With r2SCAN+D3(BJ), we obtain for C9H5N (No. 2) (+0.75% equibiaxial strain in (001)) a first-shell H bond distance (max.) of 1.085 Å and a strain perpendicular to the (001) plane of -0.476 %.

Calculations on O1-nickel dioxide (No. 164) (+0.8% uniaxial deformation along [1-100]) with HSE06+D3 (remark: doubtful: two programs disagree under rVV10) yield a cell parameter along the c axis of 4.580 Å.

Calculations on AlGa (No. 63) (in the unit cell of AlSb) with PBEsol (remark: doubtful) yield a N(E) within ~0.2 eV of E_F of 0.653 states/eV per atom and an average Fermi velocity of 8.324 10⁵ m/s.

Calculations on CdZn3S2Se2 (Cmm2) (on the lattice of PbZn3S2Se2) with PBEsol yield a hole effective mass m_h* harmonically averaged over directions of 0.288 m0, an isotropic shear modulus μ (Hill approximation) of 22.76 GPa, an E_VRH of 58.47 GPa, a ν_VRH of 0.284 and a polycrystalline P-wave velocity of 3.985 km s⁻¹.

Calculations on CuC2N3 (Cmcm) (+2% uniaxial strain along [001]) with HSE06+D3 yield a computed smallest valence-to-conduction band gap at the same k-point of 4.021 eV.

Calculations on ZrSi5CGe5 (No. 156) with HSE06 yield a computed E_g of 0.00 eV.

With r2SCAN, we obtain for 1T-palladium diselenide (No. 164) (-1% uniaxial deformation along [1-100]) a N(E) within ~0.2 eV of E_F of 0.370 states/eV per atom, an average Fermi velocity of 4.940 10⁵ m/s, an energy relative to the unstrained structure of 0.633 meV atom⁻¹ and a uniaxial stress (tension positive) of -0.980 GPa.

With HSE06, we obtain for SmAgAuGa2 (No. 129) a computed E_g of 0.00 eV.

Calculations on W2TiMoTe8 (No. 156) (+1.6% uniaxial deformation along [1-100]) with mBEEF yield a N(E) within ~0.4 eV of E_F of 0.243 states/eV per atom.

In the lab, ScV0.5P0.5O4 (alloy, I41/amd) at ambient pressure shows a band gap of 3.46 eV (295 K, diffuse reflectance). Calculations on Sc2VPO8 (No. 119) (under an applied pressure of 1.5 GPa) with DD-r2SCANH yield a computed smallest valence-to-conduction band gap at the same k-point of 5.365 eV.

With r2SCAN+rVV10, we obtain for BiAs2ScSe2Te4 (No. 6) a ΔH_f of -0.40 eV/atom.

With PBEsol, we obtain for ScTaO4 (scandium tantalate) (No. 65) (-2% uniaxial deformation along [010]) an atomic volume of 11.7 Å³ per atom.

With PET-OMat-S+D3(BJ) (machine-learned potential), we obtain for Ta4Os2NiPdSn4 (No. 82) (-1.5% equibiaxial strain in (001)) an atomic volume of 19.1 Å³ per atom.

With HSE06, we obtain for BeMg3TeS3 (Amm2) a ΔH_f of -1.26 eV/atom.

Calculations on CH3Br (No. 36) with HSE06+D3 yield an electron band mass of 0.75 m0.

Calculations on GeBi2Sb2Te7 (No. 156) with rev-vdW-DF2 yield a computed E_g of 0.25 eV.